First-principles data

At the GGA-PBEsol level, the (11-20) surface of In2GaSb3 (space group P3m1) (4.5 Å film) shows an average nearest-neighbor distance of 2.698 angstrom, a vertical distance between the film's topmost and bottommost nuclei of 3.035 angstrom and a separation of the closest pair of atoms of 2.605 angstrom.

According to PET-OMat-S+D3(BJ) (machine-learned potential), a neutral Y monovacancy in AlScYN₃ (space group P3m1) (24-atom cell, from the pure elements) has a formation energy E_f of 7.94 eV.

According to GGA-PBE, the (111) facet of palladium (Pd) (space group Fm3̄m) (6.8 Å film) has an average DOS within approximately ±0.2 eV of the Fermi level of 2.547 states/eV per atom.

At the HSE06@PBE level, the (010) facet of ditantalum pentoxide (Ta₂O₅) (space group Cmmm) (6.5 Å film) shows a computed direct band gap of 4.832 eV. When bulk Ta2O5 (Amm2) is measured, the band gap is 4.0 eV (powder, diffuse reflectance).

At the RPBE level, a sheet of Sc3Sb3SeS2Te6 (remark: doubtful) shows an E_vac − E_CBM of 3.19 eV.

According to HSE06@PBE, a neutral Se monovacancy (site 2 of 4) in MoW₃Se₈ (space group P6̄m2) (36-atom cell) has a computed max. energy gap near E_F of 1.180 eV and a computed highest occupied to lowest unoccupied eigenvalue gap of 1.180 eV.

At the GGA-PBEsol level, PrSr₂SbO₆ (space group Fm3̄m) shows a maximum atom-resolved spin moment of 1.784 μ_B.

At the HSE06@PBE level, the AlIn₂Sb₃(112̄0) surface (space group P3m1) (6.8 Å film) shows an E_vac − E_CBM of 4.41 eV.

According to HSE06@PBE, the CaSrGe(001) surface (space group Pnma) (18.4 Å film) has a computed band gap of 0.42 eV.

According to GGA-PBEsol, the CdHg(112̄0) surface (space group R3̄m) (14.2 Å film) has a workfunction of 4.13 eV.

At the GGA-PBEsol level, Sn₂VNbO₈ (space group Immm) shows a formation enthalpy of -2.16 eV per atom.

According to MACE-MPA-0 (machine-learned potential), Cu₃InO₂ (space group R3̄m) (remark: without LO-TO splitting) has an ω_max(Γ) of 610 1/cm.